First-principles data

| compound | space group | case | method | remark | result | experiment |
|---|---|---|---|---|---|---|
| NbWAl10 | P312, No. 149 | under biaxial strain of +1.5% in the (0001) plane | WC | doubtful | density of states within about 0.4 eV of the Fermi level 0.318 states/eV per atom | - |
| CdAl2HfO6 | P-3m1, No. 164 | under biaxial strain of +1.5% in the (0001) plane | PET-MAD-S 1.6 (machine-learned potential) | - | energy relative to the unstrained cell 3.835 meV/atom; mean in-plane stress, positive in tension 3.575 GPa | - |
| K2SnCl6 | P21/c | - | PBEsol | doubtful | hole mass (harmonic mean over directions) 2.728 m_e | - |
| nickel (Ni) | Im-3m, No. 229 | - | PBE | - | mean Fermi velocity 2.668 10⁵ m/s; spin polarisation near the Fermi level -64.67 %; largest spin moment on one atom 0.541 μB; energy relative to the fcc structure 91.91 meV/atom | Ni (Fm-3m): ordered moment 0.6 μB (for Ni, reduced to saturation at 0 K) |
| Hf3InN4 | Pm-3m, No. 221 | - | PBEsol | - | computed band gap 0.00 eV | - |
| CdHgSeTe | R3m, No. 160 | - | r²SCAN | - | volume 32.3 Å³/atom | - |
| Bi2RuFeO6 | R3, No. 146 | +1.6% [0001] uniaxial strain | r²SCAN | - | density of states within about 0.2 eV of the Fermi level 0.593 states/eV per atom; spin polarisation near the Fermi level 11.58 %; largest spin moment on one atom 3.933 μB | - |
| GdYPt2Bi2 | R3m | - | PET-OMat-S (machine-learned potential) | - | shear modulus (Hill average) 41.14 GPa; Young's modulus (Hill average) 106.1 GPa; elastic constant C11 139.8 GPa; elastic constant C12 56.46 GPa; elastic constant C13 55.29 GPa; elastic constant C33 140.7 GPa | - |
| CsPb2Br5 | I4/mcm, No. 140 | - | PBE | - | hole mass (harmonic mean over directions) 1.199 m_e | - |
| MoSi2C3 | P3m1 | +1% biaxial strain in the (0001) plane | WC | - | density of states within about 0.4 eV of the Fermi level 0.346 states/eV per atom; energy relative to the unstrained cell 3.254 meV/atom; mean in-plane stress, positive in tension 4.609 GPa | - |
| Co2FeAl | Fm-3m, No. 225 | - | PBE+D2 | doubtful: it includes the strain energy of another functional's geometry | energy relative to the Cmcm structure -25.27 meV/atom | - |
| CdFe4O7 | C2/c, No. 15 | - | r²SCAN | - | net moment 0.00 μB/atom | - |
| rock-salt TiN | Fm-3m | +1.5% biaxial strain in the (001) plane | PET-MAD-S 1.6 (machine-learned potential) | - | energy relative to the unstrained cell 7.722 meV/atom; mean in-plane stress, positive in tension 8.331 GPa | - |
| CoAu2Cu | C2/m, No. 12 | under 3 GPa | PBEsol | - | volume 14.1 Å³/atom | - |
| SnTeSe | Cm, No. 8 | - | PBEsol | - | mean distance from the Te site to its 3 nearest neighbours 2.961 Å | - |
| Hg3Bi2S2Cl8 | C2/m, No. 12 | - | PBE0@PBE | - | computed band gap 4.74 eV | optical gap 3.26 eV (at an unstated temperature, by optical measurement) |
| antiperovskite Ca3SbN | - | +1% [110] uniaxial strain | PBEsol | - | volume 22.3 Å³/atom | unstrained Ca3SbN (Pm-3m): volume 22.87 Å³/atom (diffraction) |
| PbBi2Te4 | I-4m2, No. 119 | - | GFN1-xTB (tight binding) | - | volume 32.3 Å³/atom | - |
| strontium gallium tantalate (Sr2GaTaO6) | I4/m, No. 87 | -3% [001] uniaxial strain | PBEsol | - | mean transverse strain 1.061 % | - |
| CoZn5O6 | P3m1, No. 156 | - | SevenNet-l3i5 (machine-learned potential) | - | bulk modulus 129 GPa | - |
| cerium hexaboride (CeB6) | Pm-3m, No. 221 | - | WC | - | largest spin moment on one atom 0.525 μB | ordered moment 0.7 μB (CaB6 type, for Ce, 1.3 K) |
| LiFeS2 | P-3m1 | +1.8% shear strain between [0001] and [1-100] | MACE-MPA-0 (machine-learned potential) | - | energy relative to the unstrained cell 0.480 meV/atom; shear stress 0.587 GPa | - |
| FeCo2Ni | Pmm2, No. 25 | at the lattice parameters of FeCo2Pd | LDA (VWN) | - | net moment 1.63 μB/atom | - |
| MnAl2Te4 | I-42m, No. 121 | sheared by +3.6% between the [001] and [100] axes | MACE-MPA-0 (machine-learned potential) | - | energy relative to the unstrained cell 2.515 meV/atom; shear stress 0.692 GPa | - |